Experiment gives CoTi (Pm-3m) a band gap of 0 eV (a metal, no gap). Calculations on B2 CoTi in Pm$\bar{3}$m with DFT (r2SCAN) yield a calculated band-gap energy of 0.0 eV.

Calculations on MgO$_6$Ti$_2$Zn in R3 with r2SCANh yield a calculated band-gap energy of 4.7 eV.

Calculations on IrSbSe$_4$ in P$\bar{1}$ with hybrid DFT (HSE06) yield a calculated band-gap energy of 1.0 eV.

Experimentally, Bi2Ti4O11 (C2/c) has an optical gap of 3.24 eV (monoclinic, powder, UV-Vis diffuse reflectance). With DD-RSH-CAM with spin-orbit coupling, we obtain for Bi2Ti4O11 in C2/c a calculated band-gap energy of 4.4 eV.

With hybrid DFT (HSE06), we obtain for Bi$_8$Cs$_2$Se$_{13}$ in P2$_1$/m a calculated band-gap energy of 1.0 eV.

With hybrid DFT (HSE06), we obtain for Tb4RuTe in Pnma (remark: 4f levels left out) a calculated band-gap energy of 0.0 eV.

With hybrid DFT (HSE06), we obtain for BaAgBiSe3 in Cmcm a calculated band-gap energy of 1.8 eV.

With DFT (r2SCAN), we obtain for In$_2$S$_4$Te in C2/m a calculated band-gap energy of 0.8 eV.

Calculations on H$_2$HfTe in R$\bar{3}$m with r2SCAN+rVV10 yield a calculated band-gap energy of 0.2 eV.

With an optimally tuned hybrid with spin-orbit coupling, we obtain for Ag$_2$HgSSe$_3$Si in Pmn2$_1$ a calculated band-gap energy of 1.5 eV.

Calculations on Cl$_2$MgO$_8$ in P2$_1$/c with GW (G₀W₀@r2SCAN) yield a calculated band-gap energy of 10.1 eV.

Calculations on cubic F$_6$Mo with hybrid DFT (HSE06) yield a calculated band-gap energy of 6.1 eV.

Calculations on Sc3InSe6 in R3 with r2SCAN0 yield a calculated band-gap energy of 2.6 eV.

Calculations on As$_2$O$_6$Sr in P$\bar{3}$1m with hybrid DFT (HSE06) yield a calculated band-gap energy of 5.7 eV.

Calculations on Ba3Ge2P4 in P21/c with DD-r2SCANH with spin-orbit coupling yield a calculated band-gap energy of 1.6 eV.

In experiments on Ge2SeS (alloy, Pnma), the band gap is 1.38 eV (polarised absorption and photoreflectance). With DD-r2SCANH with spin-orbit coupling, we obtain for Ge2SeS in P21/m a calculated band-gap energy of 1.1 eV.